Calculated properties

Q: What does r²SCAN give for Sr2Pa2O7 (Imma, no. 74)?
A: The mean atomic volume is 16.6 Å3/atom.

Q: What does r2SCAN+rVV10 give for CsAg2VSe4 (Ama2, no. 40)?
A: The mean atomic volume is 29.1 Å3/atom.

Task: estimate the r²SCAN result for LaRuGe (I4/mmm, no. 139).
Answer: bulk modulus K 68 GPa

Task: estimate the r²SCAN result for Mg3Be6Ga8Al2N16 (P-3m1, no. 164).
Answer: density 4.65 g/cm³, energy relative to the most stable decomposition products 125 meV atom⁻¹ and atomisation energy per atom 4.72 eV atom⁻¹

Task: estimate the r2SCAN+D4 result for LiUO3Br (Imma, no. 74).
Answer: density 5.33 g/cm³ and energy relative to the most stable decomposition products 11 meV atom⁻¹

Task: estimate the GGA-PBEsol result for CsAg7Bi8F32 (I4/mmm, no. 139).
Answer: modulus of rigidity 21 GPa and elastic modulus (E) 58 GPa

Task: estimate the the study of doping limits (r2SCAN, against HSE06's band edges) result for Ag4Hg4V3O12(AsO4) (C2, no. 5).
Answer: depth of the n-type pinning level below the bottom of the conduction band 1.08 eV, Fermi-level limit for hole doping, measured upward from the top of the valence band 0.84 eV and doping limit (lesser of n-type and p-type) 0.84 eV

Task: estimate the r²SCAN result for W7OsC8 (P-6m2, no. 187).
Answer: mean atomic volume 10.3 Å3/atom

Q: What does r2SCAN+rVV10 give for Ca2TeS (P6_3/mmc, no. 194)?
A: The mean atomic volume is 27.2 Å3/atom.

Task: estimate the r²SCAN result for TiW2Au (P4/nmm).
Answer: modulus of rigidity 103 GPa and elastic modulus (E) 269 GPa

Task: estimate the r²SCAN result for Sc3TaFe8 (P-4m2, no. 115).
Answer: formation energy -0.16 eV atom⁻¹

Task: estimate the r2SCAN+rVV10 result for ThRu2Si2 (116) (I4/mmm, no. 139).
Answer: surface energy 2.19 J m-2

Task: estimate the r2SCAN+rVV10 result for InTe (R3m).
Answer: particle elongation (Gibbs–Wulff construction) 1

Q: What does r2SCAN+rVV10 give for BiSc8Te7 (P-6m2, no. 187) (non-spin-polarized)?
A: The formation energy is -1.30 eV atom⁻¹.

Task: estimate the r²SCAN result for Co3ZnB (Pm-3m).
Answer: formation energy 0.07 eV atom⁻¹

Task: estimate the r²SCAN result for Pt15Zn13Al4 (P4mm, no. 99).
Answer: formation energy -0.70 eV atom⁻¹

Task: estimate the GGA-PBEsol result for FeB (Pnma).
Answer: mean atomic volume 7.7 Å3/atom
Experiment gives it a volume of 8.23 Å³/atom (300 K, diffraction).

Q: What does r²SCAN give for Pr2CuGe6H4 (C2/m, no. 12) (remark: 4f moments left out)?
A: The magnetic moment is 0.00 μ_B/atom.

Task: estimate the r2SCAN+rVV10 result for NaInGeSe4 (Pnma, no. 62).
Answer: formation energy -0.70 eV atom⁻¹

Task: estimate the r2SCAN+rVV10 result for Hf3TiGe7TcF32 (201) (Cm, no. 8).
Answer: surface energy 0.18 J m-2

Task: estimate the r²SCAN result for the neutral point defect V_Ge in NaGeB3O7 (Pna2_1, no. 33) (Ge-rich).
Answer: formation energy 8.63 eV

Q: What does r²SCAN give for PbZn8Be23Te32 (P-42m, no. 111)?
A: The formation energy is -0.45 eV atom⁻¹.

Task: estimate the r²SCAN result for HgAl4O7 (C2/c, no. 15).
Answer: density 4.68 g/cm³, energy relative to the most stable decomposition products 65 meV atom⁻¹ and atomisation energy per atom 5.65 eV atom⁻¹

Q: What does r²SCAN give for Sc3W2Si4 (Pnma)?
A: The calculated electronic band gap is 0.00 eV.

Task: estimate the r²SCAN result for Cs2MgI2Cl2 (I4/mmm, no. 139).
Answer: mean atomic volume 37.5 Å3/atom

Task: estimate the r2SCAN+rVV10 result for Cd8Te7Se (F-43m, no. 216).
Answer: mean atomic volume 33.8 Å3/atom

Q: What does RPBE give for InBi (P4/nmm, no. 129) (remark: on (001))?
A: The PZC (RPBE) is -0.59 V and the EDL capacitance calculated with the RPBE functional is 18.7 μF/cm².

Q: What does r²SCAN give for Ni2P (Pnma)?
A: The density is 7.48 g/cm³, the energy relative to the most stable decomposition products is 55 meV atom⁻¹, the atomisation energy per atom is 4.70 eV atom⁻¹ and the density of states at the Fermi level is 0.66 per eV per atom.
In experiments on Ni2P (hexagonal, P-62m), the density is 7.33 g/cm³.

Task: estimate the r2SCAN+rVV10 result for SrLuScGa2OS6 (P312, no. 149).
Answer: calculated electronic band gap 2.00 eV

Q: What does r²SCAN give for Zr3Si2As4 (P4/nmm)?
A: The mean atomic volume is 18.5 Å3/atom.

Q: What does RPBE give for Hf3PdSb7 (100) (P2_1/m, no. 11)?
A: The DFT-RPBE adsorption energy E_ads of H is 0.17 eV.

Q: What does r²SCAN give for Al2W3N6 (P6_3/mcm, no. 193)?
A: The magnetic moment is 0.00 μ_B/atom.